Simulation summary

Crystal & Space group & Case & expt. & Method & Remark & Result \\
\hline
ordered Hg0.5Cd0.5Te & No. 166 & - & - & DFT-PBEsol & - & volume 27.2 Å³/atom \\
HfTiZr2S8 & No. 12 & - & - & MACE-MPA-0 (machine-learned potential) & - & formation energy -1.45 eV/atom \\
ordered AlP0.25As0.75 & No. 38 & - & - & GW (G0W0 from PBEsol) & - & calculated band gap 1.90 eV \\
HgZnSeTe & No. 160 & - & - & DFT-PBE & doubtful & lattice constant c 21.74 Å \\
cubic ZrOS & - & (001) plane strained biaxially by +2.25% & unstrained ZrOS (P213): volume 15.40 Å³/atom (diffraction) & PET-OMAD-S (machine-learned potential) & - & volume 15.5 Å³/atom \\
ordered In1.5Ga0.5O3 & No. 146 & (0001) plane strained biaxially by -0.8% & - & SCAN & doubtful & hole mass (harmonic mean over directions) 1.605 m_e \\
TaSnS4 & - & sheet, +2% biaxial strain in its plane & - & DFT-r2SCAN & - & work function 5.64 eV \\
L11 NiCu & R-3m & - & - & LAK & - & mean Fermi velocity 4.736 10⁵ m/s \\
Na3As-type Li3P & - & (0001) plane strained biaxially by +2% & unstrained Li3P (hP8, P63/mmc): a = 4.27 Å; unstrained Li3P (hexagonal, P63/mmc): density 1.43 g/cm³ & DFT-PBEsol & - & lattice constant a 4.314 Å; lattice constant c 7.547 Å; density 1.414 g/cm³; mean distance to the nearest neighbour 2.502 Å; shortest distance from P to its first shell of neighbours 2.491 Å; longest distance from P to its first shell of neighbours 2.791 Å \\
ordered Ta0.5Nb0.5O2 & No. 65 & at 20 GPa & - & DFT-r2SCAN & - & longest distance from Nb to its first shell of neighbours 2.044 Å; change in volume -6.368 % \\
Pt2CuAl & No. 119 & - & - & EAM (force field) & - & elastic constant C44 82.93 GPa; Poisson's ratio (Hill average) 0.368; longitudinal speed of sound in a polycrystal 4.499 km/s; transverse speed of sound in a polycrystal 2.058 km/s; elastic Debye temperature 286.7 K \\
CuSn3 & No. 194 & - & - & DFT-PBE & doubtful: it includes the strain energy of another functional's geometry & formation energy 0.19 eV/atom \\